Computed values

According to r2SCAN, AlB2-type TaB2 [P6/mmm] has a G of 210 GPa and an elastic modulus (E) of 516 GPa. In the lab, it shows a shear modulus of 228 GPa (powder) and a Young's modulus of 551 GPa. At the r2SCAN level, 2H-NbSe2 [P63/mmc] shows a G of 19 GPa and an elastic modulus (E) of 49 GPa. According to r2SCAN, F3Mg2NbO2 [No. 10] has a G of 83 GPa and an elastic modulus (E) of 204 GPa. At the r2SCAN level, Mg6NSc2 [No. 166] shows a G of 37 GPa and an elastic modulus (E) of 91 GPa. According to r2SCAN, CoHf2RhSb2 [No. 122] has a G of 79 GPa and an elastic modulus (E) of 203 GPa. According to r²SCAN+U, tetragonal LaO4V has a G of 35 GPa and an elastic modulus (E) of 95 GPa. According to r2SCAN, K3Na3MgMn12Ga4As12Te4 [P-3m1] has a G of 19 GPa and an elastic modulus (E) of 49 GPa. According to r2SCAN, Pd7Zn8 [No. 71] has a G of 55 GPa and an elastic modulus (E) of 147 GPa. According to r2SCAN, SrCaPt2Cd [Pnma] has a G of 25 GPa and an elastic modulus (E) of 66 GPa. According to r²SCAN+U, CuCoO2 [C2/m] has a G of 61 GPa and an elastic modulus (E) of 163 GPa. At the r²SCAN+rVV10 level, GeO8Te2 [No. 9] shows a G of 72 GPa and an elastic modulus (E) of 176 GPa. According to PBEsol, S3SrTa [No. 62] has a G of 40 GPa and an elastic modulus (E) of 100 GPa.